DFT results

| crystal | symmetry | case | functional | remark | ionization energy [eV] | experimental value |
|---|---|---|---|---|---|---|
| Pb2Bi2SnTe2Se2S2 | R-3m | (0001) surface | r2SCAN+rVV10 | - | 5.24 | - |
| Zr3SeS5 | Pnma | (001) surface | r2SCAN+rVV10 | - | 6.50 | - |
| Cu2Be13Te14 | P3m1 | (11-20) surface | r2SCAN+rVV10 | - | 4.93 | - |
| Rb2BaPb2UO9 | P-3m1 | (10-10) surface | r²SCAN | - | 6.61 | - |
| rock-salt nickel oxide | - | (100) surface | r2SCAN+U | - | 5.23 | NiO (Fm-3m): ionisation energy 5.4 eV |
| cubic SrTiO3 | Pm-3m | (100) surface | r²SCAN | - | 4.22 | SrTiO3 (cubic perovskite, Pm-3m): ionisation energy 7.5 eV ((001) face, photoelectron spectroscopy) |
| tetragonal Sc2Si2O7 (scandium disilicate) | P4_32_12 | (101) surface | r2SCAN+rVV10 | - | 7.35 | - |
| orthorhombic DyAlWO6 | Pna2_1 | (310) surface | r²SCAN | 4f levels left out | 6.86 | - |
| triclinic ZrTiTa4O8N4 | P-1 | (121) surface | r²SCAN | - | 6.76 | - |
| orthorhombic Au2InAlTe4 | I222 | (010) surface | r²SCAN | - | 5.59 | - |
| CsYZnTe3 | Cmcm | (010) surface | r²SCAN | - | 2.92 | - |
| monoclinic ZnGa2SnN4 | Pc | (010) surface | r²SCAN | - | 5.72 | - |